compound & symmetry & system & theory & ΔH$_f$ [eV atom⁻¹] & experiment \\
\hline
Pb2TiSnO6 & P4/mmm & - & SevenNet-l3i5 (machine-learned potential) & -1.82 & - \\
TaVN$_2$ & Pmm2 & - & PET-OMat-S (machine-learned potential) & -1.17 & - \\
SnGe2Si & Cm & Cm order with 50% unlike pairs & GGA-PBE & 0.08 & - \\
NaCuO$_2$ & Cmc2$_1$ & - & GGA-PBE & -0.91 & - \\
In2GaAlS6 & R3 & - & MACE-MPA-0 (machine-learned potential) & -0.62 & - \\
TiTaC$_2$ & Imma & - & PET-OMat-S (machine-learned potential) & -0.82 & - \\
LaGaO3 & Pm-3m & - & GGA-PBEsol & -2.76 & - \\
KNbO$_3$ & Amm2 & - & MS2 & -2.55 & formation enthalpy -1336 kJ/mol, or -2.769 eV/atom (orthorhombic perovskite, powder, 298 K, oxide melt solution calorimetry with thermochemical cycle) \\